With DFT-r2SCAN, we obtain for SrCaLuInTe4 (P2/m) a bulk modulus B0 of 36 GPa. With DFT-r2SCAN, we obtain for Lu5Y5Pt8Cu2Sn2Sb8 (I-4) a bulk modulus B0 of 104 GPa. With DFT-r2SCAN, we obtain for Nb3Tc4Al2 (I4/mmm) a bulk modulus B0 of 224 GPa. With DFT-r2SCAN, we obtain for Cs2RbGaOS2 (P2_1/c) a bulk modulus B0 of 21 GPa. With DFT-PBEsol, we obtain for Ir2GaGe (Pmn21) a bulk modulus B0 of 176 GPa. Calculations on CoSn-type PtTl with DFT-r2SCAN yield a bulk modulus B0 of 113 GPa. With DFT-r2SCAN, we obtain for LiAlSi2N4 (Pc) a bulk modulus B0 of 191 GPa. With DFT-r2SCAN, we obtain for Ta5N6 (P6_3/mcm) a bulk modulus B0 of 309 GPa. As measured, it has a bulk modulus of 287 GPa (powder, synchrotron XRD in a diamond anvil cell to 41 GPa). With DFT-r2SCAN, we obtain for ZnGe3Sb2 (P-42_1m) a bulk modulus B0 of 54 GPa. Calculations on ordered Cs1.5Rb0.5PbGe (C2) with r²SCAN+rVV10 yield a bulk modulus B0 of 12 GPa. Calculations on sodium perrhenate (NaReO4) (I4_1/a) with r²SCAN+rVV10 yield a bulk modulus B0 of 38 GPa. With DFT-r2SCAN, we obtain for Li8Cu16GaSi7 (Fm-3m) a bulk modulus B0 of 115 GPa.